DFT results

Task: estimate the RS-DDH result for TiZrSnS₆ in Cm.
Answer: theoretical bandgap energy 1.18 eV

Task: estimate the HISS result for TiTeS in Cm (remark: doubtful).
Answer: theoretical bandgap energy 0.63 eV

Q: What does DFT-HSE06 give for Li₂YBiTe₄ in P2/m?
A: The theoretical bandgap energy is 1.79 eV.

Q: What does DFT-PBEsol give for FeAlH₆ in R-3?
A: The theoretical bandgap energy is 0.00 eV.

Q: What does MS-PBEl give for cubic Laves phase TiCo₂ (ε_biax = +1% in the (110) plane)?
A: The theoretical bandgap energy is 0.00 eV.

Q: What does AM05 give for magnesium molybdate in P2₁/c?
A: The theoretical bandgap energy is 4.60 eV.
Experimentally, MgMoO4 (C2/m) has a band gap of 4.97 eV (single crystal, optical absorption edge).

Task: estimate the MN12-SX result for In₃AlP₂As₂ in R3m.
Answer: theoretical bandgap energy 0.83 eV

Q: What does DFT-HSE06 give for TiAg₂Ga in P6₃/mmc?
A: The theoretical bandgap energy is 0.00 eV.

Q: What does HSE03 give for tetragonal yttrium dicarbide?
A: The theoretical bandgap energy is 0.00 eV.
Measurements on it find a band gap of 0 eV (CaC2 type (C11a), body-centred tetragonal, a metal, no gap).

Q: What does TPSS give for CsHS3 in P21?
A: The theoretical bandgap energy is 1.98 eV.

Q: What does DD-RSH-CAM give for BaO in P63mc?
A: The theoretical bandgap energy is 4.90 eV.
In experiments on BaO (cubic, Fm-3m), the band gap is 3.8 eV (300 K).

Q: What does optB86b-vdW give for Cs₄IrO₄ in C2/m?
A: The theoretical bandgap energy is 0.22 eV.

Task: estimate the DFT (LDA) result for aluminium sulphide in P3m1.
Answer: theoretical bandgap energy 1.76 eV
Measurements on Al2S3 (α, P61) find a band gap of 4.1 eV (300 K).

Q: What does GW (G0W0 from r2SCAN) give for CsAu₂PSe₄ in I222 (P = 1.5 GPa)?
A: The theoretical bandgap energy is 2.41 eV.

Q: What does SOGGA11 give for Al₄N₃Sb in Cm?
A: The theoretical bandgap energy is 0.00 eV.

Q: What does HSE06+D3(BJ) give for Mo2ReSSe5 in Cm (-0.8% biaxial strain in the (001) plane)?
A: The theoretical bandgap energy is 0.00 eV.

Q: What does DFT-PBEsol give for CoAl3 in P4/mmm (on the lattice of TiAl3)?
A: The theoretical bandgap energy is 0.00 eV.

Task: estimate the DFT-r2SCAN result for rubidium hexafluorobromate(V) in R-3m (ε_biax = +3% in the (10-10) plane).
Answer: theoretical bandgap energy 4.22 eV

Task: estimate the DFT-r2SCAN result for Ta₂NbRu₂Cu in P4mm.
Answer: theoretical bandgap energy 0.00 eV

Task: estimate the HSE06+D3(BJ) result for 4H-tin(IV) sulfide (P = 1.5 GPa).
Answer: theoretical bandgap energy 1.98 eV
In experiments on SnS2 (4-layer polytype, P63mc) at ambient pressure, the band gap is 2.22 eV (optical absorption).

Q: What does DFT-HSE06 give for Ga₃BN₂P₂ in P-4m2 (using the Al₃BN₂P₂ cell parameters)?
A: The theoretical bandgap energy is 1.24 eV.

Q: What does DFT-HSE06 give for AuAgCl6 in R-3?
A: The theoretical bandgap energy is 1.57 eV.

Q: What does DFT-HSE06 give for Ba2SrCd2 in P-3m1?
A: The theoretical bandgap energy is 0.00 eV.

Q: What does DFT-PBEsol give for TaW₂Nb in C2/m (using the TaW₂Mo cell parameters)?
A: The theoretical bandgap energy is 0.00 eV.